Computed values

Compound & Space group & Case & expt. & Functional & Remark & Result \\
\hline
Ca3Ga & No. 225 & - & - & GGA-PBEsol & - & mean density of states in a window of roughly ±0.2 eV centred on E_F 0.716 states/eV per atom; average band velocity magnitude at E_F 3.769 10⁵ m/s; polycrystalline shear modulus in the Voigt-Reuss-Hill approximation 12.91 GPa; Hill-averaged Young's modulus 33.21 GPa; C11 34.04 GPa; C12 21.78 GPa \\
NbMoS2Se2 & No. 187 & (0001) in-plane biaxial strain of -1.5% & - & GFN1-xTB (tight binding) & doubtful: it relaxed to a cell whose proportions differ from the given one's by over 8% & mean density of states in a window of roughly ±0.2 eV centred on E_F 0.857 states/eV per atom; energy relative to the unstrained structure 3.671 meV per atom; average in-plane stress (tensile positive) -2.384 GPa \\
ordered Si0.5Ge0.5 & No. 194 & - & - & optB86b-vdW & - & mean density of states in a window of roughly ±0.2 eV centred on E_F 0.455 states/eV per atom \\
TeSe & P4/mmm & -2.25% uniaxial strain along [110] & - & LDA (VWN) & - & mean density of states in a window of roughly ±0.2 eV centred on E_F 0.531 states/eV per atom; average band velocity magnitude at E_F 13.98 10⁵ m/s \\
KHgCl3 & No. 221 & - & - & TPSS & - & mean density of states in a window of roughly ±0.2 eV centred on E_F 0.063 states/eV per atom \\
MgAlCH & No. 123 & - & - & r2SCAN meta-GGA & - & mean density of states in a window of roughly ±0.2 eV centred on E_F 0.065 states/eV per atom \\
BaPbH6 & No. 166 & P = 12 GPa & - & WC & doubtful & mean density of states in a window of roughly ±0.2 eV centred on E_F 0.017 states/eV per atom \\
AgCuSn2 & Pmma & - & - & GGA-PBE & - & mean density of states in a window of roughly ±0.2 eV centred on E_F 0.359 states/eV per atom \\
Hf4CN3 & Cmmm & -1.5% uniaxial strain along [010] & - & GGA-PBE & - & mean density of states in a window of roughly ±0.2 eV centred on E_F 0.233 states/eV per atom \\
LiGa3 & Pm-3m & - & - & GGA-PBEsol & - & mean density of states in a window of roughly ±0.2 eV centred on E_F 0.337 states/eV per atom \\
AuCoIn & No. 194 & - & - & GGA-PBE & - & mean density of states in a window of roughly ±0.2 eV centred on E_F 0.962 states/eV per atom; spin polarization near E_F -49.48 %; maximum local spin moment 0.799 μB \\
TiVFe2 & No. 123 & uniaxial [001] strain of +3.6%, laterally clamped & - & GGA-PBEsol & - & mean density of states in a window of roughly ±0.2 eV centred on E_F 0.900 states/eV per atom; average band velocity magnitude at E_F 2.541 10⁵ m/s; spin polarization near E_F 57.29 %; maximum local spin moment 0.605 μB; energy relative to the unstrained structure 13.69 meV per atom; σ (uniaxial, tension positive) 10.04 GPa \\
TiNbN2 & P4/mmm & +2% uniaxial strain along [100] & - & GGA-PBE & - & mean density of states in a window of roughly ±0.2 eV centred on E_F 0.477 states/eV per atom; average band velocity magnitude at E_F 7.613 10⁵ m/s; σ (uniaxial, tension positive) 5.864 GPa \\
nickel (Ni) & No. 225 & - & ordered moment = 0.6 μB (for Ni, reduced to saturation at 0 K) & PW91 & - & mean density of states in a window of roughly ±0.2 eV centred on E_F 1.587 states/eV per atom; average band velocity magnitude at E_F 2.924 10⁵ m/s; spin polarization near E_F -78.58 %; maximum local spin moment 0.644 μB \\
GaBPSb & No. 160 & - & - & PBE+D2 & - & mean density of states in a window of roughly ±0.2 eV centred on E_F 0.319 states/eV per atom; average band velocity magnitude at E_F 10.14 10⁵ m/s \\
Sc2AgAl & No. 216 & - & - & SCAN & - & mean density of states in a window of roughly ±0.2 eV centred on E_F 1.358 states/eV per atom; average band velocity magnitude at E_F 1.630 10⁵ m/s \\